DFT results

| crystal | symmetry | case | theory | remark | result | experiment |
|---|---|---|---|---|---|---|
| Cd5ZnSe5Te | P3 | neutral Te-on-Cd antisite (site 3 of 3), 36-atom cell | r2SCAN+rVV10 | - | computed largest gap near EF 0.763 eV; computed HOMO-LUMO energy gap ΔEHL 0.763 eV | - |
| CuInTe2 | I-42d | tungsten-for-indium substitution, 1/8 substitution | HSE06 | - | computed largest gap near EF 0.566 eV; computed HOMO-LUMO energy gap ΔEHL 0.566 eV; total spin magnetic moment of the cell 1 μ_B; maximum local spin moment 0.753 μ_B | undoped CuInTe2 (I-42d): band gap = 0.95 eV |
| TeS | P1 | Br substituting for S (site 1 of 3), 3.7% Br | r2SCAN+D3(BJ) | - | computed largest gap near EF 0.571 eV; computed HOMO-LUMO energy gap ΔEHL 0.000 eV | - |
| Ba2BiTaO6 | R-3 | - | HSE06 | - | computed largest gap near EF 3.606 eV; computed HOMO-LUMO energy gap ΔEHL 3.606 eV | Ba2BiTaO6 (R-3): band gap = 3.2 eV (film, 40 nm, optical absorption) |
| α-cristobalite GeO2 | P41212 | Sc substituting for Ge, 1 in 8 | HSE06 | - | computed largest gap near EF 3.067 eV; computed HOMO-LUMO energy gap ΔEHL 2.201 eV; total spin magnetic moment of the cell 1 μ_B; maximum local spin moment 0.431 μ_B | undoped GeO2 (rutile, P42/mnm): band gap = 4.68 eV |
| ordered Sc0.875In0.125N | Pmmm | - | HSE06 | - | computed largest gap near EF 1.303 eV; computed HOMO-LUMO energy gap ΔEHL 1.303 eV | - |
| MgVO3 | Cmcm | gold-for-magnesium substitution, 1/6 substitution | PBE0 | - | computed largest gap near EF 3.369 eV; computed HOMO-LUMO energy gap ΔEHL 3.369 eV; total spin magnetic moment of the cell 5 μ_B; maximum local spin moment 0.789 μ_B | - |
| InS | Pnnm | - | r2SCAN+D3(BJ)-ATM | doubtful: it relaxed to a cell whose proportions differ from the given one's by over 8% | computed largest gap near EF 1.565 eV; computed HOMO-LUMO energy gap ΔEHL 1.565 eV | band gap = 2.07 eV (β, orthorhombic, indirect) |
| Sn3O4 | P21/c | lutetium-for-tin substitution (3-fold site), 1/12 substitution | r2SCAN+D3(BJ) | - | computed largest gap near EF 1.327 eV; computed HOMO-LUMO energy gap ΔEHL 0.000 eV | Sn3O4 (P21/c): band gap = 2.61 eV (nanostructure, diffuse reflectance) |
| BaGa2B2O7 | Cmcm | - | evGW0@r2SCAN | - | computed largest gap near EF 6.955 eV; computed HOMO-LUMO energy gap ΔEHL 6.955 eV | - |
| SrCuF4 | I4/mcm | - | PBEsol+D3(BJ) | - | computed largest gap near EF 2.869 eV; computed HOMO-LUMO energy gap ΔEHL 1.060 eV | - |
| chalcopyrite MgSiAs2 | I-42d | Ag substituting for Si, 1 in 16 | DD-RSH-CAM | - | computed largest gap near EF 0.871 eV; total spin magnetic moment of the cell 3 μ_B; maximum local spin moment 0.238 μ_B | undoped MgSiAs2 (I-42d): optical gap = 1.83 eV (at an unstated temperature) |